GaCuGeP₃ in P4/nmm, No. 129 was studied in r2SCAN+rVV10, where its volume equals 16 Å³ per atom.
Experimentally, TiGe2 (Fddd) has a volume of 15.97 Å³/atom (diffraction). C54 titanium digermanide in Fddd, No. 70 was studied in r²SCAN, where its volume equals 16 Å³ per atom.
NiGeRuO₅ in Pnma, No. 62 was studied in r2SCAN+U, where its volume equals 12 Å³ per atom.
the sodium molybdenum rhenium oxide NaMoRe₂O₆ in P1̄, No. 2 (spin-unpolarized) was studied in r²SCAN, where its volume equals 12 Å³ per atom.
intermetallic ZnSnBi₂ in I4̄2d, No. 122 was studied in r2SCAN+rVV10, where its volume equals 34 Å³ per atom.
NiGaSbS4 in Pbca was studied in r2SCAN+rVV10, where its volume equals 19 Å³ per atom.
Experiment gives FeS (P-62c) a volume of 15.09 Å³/atom (diffraction). Within r2SCAN+rVV10, iron monosulfide (FeS) in Cmc2₁, No. 36 is found to have a volume of 15 Å³ per atom.
MgTi3O4 in P-1 was studied in r2SCAN+U, where its volume equals 11 Å³ per atom.
rutile nickel(IV) oxide was studied in r²SCAN, where its volume equals 9 Å³ per atom.
the hafnium titanium oxide HfTi₂O₅ in P2₁/c, No. 14 was studied in r2SCAN+U, where its volume equals 11 Å³ per atom.
BiAsS3 in Pnma was studied in r2SCAN+rVV10, where its volume equals 24 Å³ per atom.
Within r²SCAN, the bismuth tin sulfide Bi₂SnS₅ in C2/m, No. 12 is found to have a volume of 25 Å³ per atom.
Within r²SCAN, intermetallic Co₂Rh in Pnma, No. 62 is found to have a volume of 12 Å³ per atom.
intermetallic SrAgAl in Pnma, No. 62 was studied in r²SCAN, where its volume equals 25 Å³ per atom.
Within r²SCAN, Ga2ZrO5 in C2/c is found to have a volume of 13 Å³ per atom.
the zinc gallium nitride ZnGaN₂ in P3m1, No. 156 (spin-unpolarized) was studied in r²SCAN, where its volume equals 12 Å³ per atom.